Calculated properties

YTaO4 in P-4m2 | LDA | computed electronic band gap 2.27 eV; vs observed: YTaO4 (phase not stated): optical gap 5.0 eV (luminescence excitation spectrum)
YLuAl2O6 in P-3m1, uniaxial strain ∥ [0001]: +1.2% | HSE06@PBE | computed electronic band gap 5.42 eV
NbN in P6_3/mmc, at the lattice parameters of HfN | r2SCAN | frequency of the lowest Γ-point optical mode (negative values denote imaginary frequencies) 109.6 cm-1
Ga3B2As4Sb in R3m | PBE | mean atomic volume 20.8 Å³/atom
HfCo5NiGe6 in Cmm2, at 15 gigapascals | PBEsol | computed electronic band gap 0.00 eV
Ge4S2SeTe in Pm | HSE06@PBE | computed minimum direct band gap 1.207 eV
ordered MgTe0.5S0.5 in P-4m2 | PET-OMat-S (machine-learned potential) | frequency of the lowest Γ-point optical mode (negative values denote imaginary frequencies) 88.15 cm-1
Li2MgNb2O7 in I4/mmm | HSE06@PBE | computed electronic band gap 3.44 eV
SnHfSiO6 in P2, under biaxial strain of +2% in the (001) plane, other dimensions fixed | HSE06@PBE | computed minimum direct band gap 4.910 eV
fluorite-type CoSi2 in Fm-3m, -0.75% biaxial strain in the (110) plane | vdW-DF2 | mean atomic volume 13.6 Å³/atom; vs observed: unstrained CoSi2 (Fm-3m): volume 12.87 Å³/atom (diffraction)
ZnGeCl6, freestanding sheet | PBEsol | electron affinity (EA) 4.98 eV
SnGeSi2O8 in Pmmm, +0.75% shear strain between [100] and [001] | PBE | directionally averaged hole effective mass (harmonic mean) 1.540 m_0 | strain energy E_s 0.182 meV/atom | shear stress 0.798 GPa
Ti4C3N in R-3m, under biaxial strain of -2.25% in the (0001) plane, other dimensions fixed | WC | near-Fermi-level density of states (DOS, window half-width ≈ 0.2 eV) 0.217 states/eV per atom
hcp Fe | PBEsol (remark: without LO-TO splitting) | highest optical phonon frequency at Γ 341 cm-1
CdCrAlO4 in Imma | PBE+U | mean atomic volume 11.4 Å³/atom
AlGa3N4 in Cm, +1.5% shear strain between [001] and [010] | GFN1-xTB (tight binding) | strain energy E_s 0.487 meV/atom | shear stress 0.818 GPa
wurtzite AlN in P6_3mc, under biaxial strain of +1.5% in the (0001) plane, other dimensions fixed | GW (G0W0@PBE) | computed minimum direct band gap 5.126 eV; vs observed: unstrained AlN (wurtzite, P63mc): band gap 6.2 eV (298 K)
galena (PbS) in Fm-3m, under biaxial strain of +1% in the (001) plane, other dimensions fixed | LDA (remark: without LO-TO splitting) | highest optical phonon frequency at Γ 54 cm-1; vs observed: unstrained PbS (Fm-3m): highest zone-centre phonon 65.04 cm⁻¹ (300 K, zone-centre TO phonon)
VNbC2 in Imma | WC (remark: doubtful: it includes the strain energy of another functional's geometry) | total-energy difference E − E(ordered R-3m) 20.24 meV/atom
ordered ZrBr2.5Cl1.5 in P1, biaxial ε_∥ = +2.4%, (010) plane | PET-OMat-S+D3(BJ) (machine-learned potential) | mean atomic volume 32.1 Å³/atom
gamma-Ge3N4 in Fd-3m, -1.5% uniaxial strain along [001] | HSE06@PBE | computed electronic band gap 3.18 eV
GeSi5 in P3m1 | HSE06 | computed electronic band gap 1.36 eV
Al3Ga3N4As2 in P3m1, biaxial ε_∥ = +0.8%, (0001) plane | PBEsol | near-Fermi-level density of states (DOS, window half-width ≈ 0.4 eV) 0.132 states/eV per atom | strain energy E_s 0.994 meV/atom | ⟨σ_∥⟩ (tension positive) 1.652 GPa
WSeTe, freestanding sheet | r2SCAN | computed minimum direct band gap 1.421 eV